{"formula": "Cu2Ga2STe3", "sg": "C2", "case": "-1% biaxial strain in the (001) plane", "xc": "r2SCAN", "theoretical smallest direct gap [eV]": 0.836}
{"formula": "chalcopyrite MgSiAs2", "sg": "I-42d", "case": "+3% biaxial strain in the (001) plane, other dimensions held", "xc": "HSE06", "theoretical smallest direct gap [eV]": 1.800, "energy relative to the unstrained cell [meV/atom]": 18.77, "mean in-plane stress, positive in tension [GPa]": 4.019, "experiment": "unstrained MgSiAs2 (I-42d): band gap 1.83 eV"}
{"formula": "Ge1 O2 Sr1", "sg": "Pmmn", "xc": "HSE06", "theoretical smallest direct gap [eV]": 2.899}
{"formula": "Mg2As2O7", "sg": "C2/m", "case": "at 15 GPa", "xc": "HSE06", "theoretical smallest direct gap [eV]": 6.206}
{"formula": "K3BrI2", "sg": "P-3m1", "xc": "r2SCAN", "theoretical smallest direct gap [eV]": 4.463}
{"formula": "Cd1 Cl3 Na1", "sg": "Pm-3m", "xc": "HSE06@PBE", "theoretical smallest direct gap [eV]": 4.016}
{"formula": "BSi2P", "sg": "I-42d", "case": "+2.4% uniaxial strain along [100], other dimensions held", "xc": "HSE06", "theoretical smallest direct gap [eV]": 0.954}
{"formula": "K2 S4 Sn1 Th1", "sg": "P2/m", "case": "same cell size and shape as Tl2ThSnS4", "xc": "HSE06", "theoretical smallest direct gap [eV]": 2.183}
{"formula": "Ge1 S2", "sg": "Fdd2", "xc": "r2SCAN-L", "theoretical smallest direct gap [eV]": 2.676}
{"formula": "N1 O1 P1", "sg": "Cc", "xc": "DSH", "theoretical smallest direct gap [eV]": 9.117}
{"formula": "BaP", "sg": "Immm", "xc": "B1WC", "theoretical smallest direct gap [eV]": 1.232}
{"formula": "Sr2CaSe3", "sg": "P-3m1", "xc": "DD-RSH-CAM", "theoretical smallest direct gap [eV]": 4.300}